DFT results

Task: estimate the revTPSS result for the praseodymium ruthenium phosphide PrRu4P12 (Im-3).
Answer: bulk modulus B0 173 GPa
As measured, it has a bulk modulus of 207 GPa (give or take 12, at room temperature, by x-ray diffraction under pressure, on a powder).

Q: What does SCAN give for fluorite-type SrCl2 (Fm-3m)?
A: The bulk modulus B0 is 42 GPa.
Experimentally, it has a bulk modulus of 36.2 GPa.